La₂O₆RuSb (space group Fm3̄m); DFT-LDA; min. optical phonon freq. at Γ (imag. as negative) -239.6 cm^-1
Pb2ZrTiO6 (space group I4mm), +1% biaxial strain in the (001) plane; PET-OMAD-S (machine-learned potential); volume 13.4 Å³/atom
AgN₄Sc₂Si (space group P6̄m2); PET-MAD-S 1.6 (machine-learned potential); min. optical phonon freq. at Γ (imag. as negative) 98.12 cm^-1
C₄HfZr₃ (space group C2/m), (010) in-plane biaxial strain of -1.5%; DFT (PBE); longest Zr–neighbour distance in the first coordination sphere 2.349 angstrom; strain perpendicular to the (010) plane 0.817 %
Sc₂SeTe₂, nanosheet, uniaxial ΔL/L_0 = +2% along the in-plane direction orthogonal to a shortest lattice vector; DFT (PBE); calculated band gap E_g 0.72 eV
rock-salt hafnium carbide (space group Fm3̄m); PET-MAD-S 1.6 (machine-learned potential); volume 12.5 Å³/atom
hexagonal Li3P (space group P63/mmc); B3PW91; calculated band gap E_g 1.90 eV
CaS (calcium sulfide) (space group Fm3̄m), in the SrS lattice; DFT (PBEsol) (remark: without LO-TO splitting); highest optical phonon frequency at Γ 143 cm^-1; vs measured: unstrained CaS (Fm-3m): highest zone-centre phonon = 229 cm⁻¹ (single crystal, infrared reflection)
ClF₆K₂Pb (space group Fm3̄m), at a pressure of 0.5 GPa; DFT (PBEsol); volume 20.5 Å³/atom
ReV₂WZr₂ (space group C2/m); DFT (PBE); enthalpy of formation -0.25 eV/atom
GaInN₃Sc (space group P3m1), (101̄0) in-plane biaxial strain of -1.6%; DFT (PBEsol); E(ε) − E(0) 7.701 meV atom⁻¹; half-trace of the in-plane stress tensor (compression negative) -6.791 GPa
GeSi (space group R3m), (0001) in-plane biaxial strain of +1.6%; GFN1-xTB (tight binding); min. optical phonon freq. at Γ (imag. as negative) 74.71 cm^-1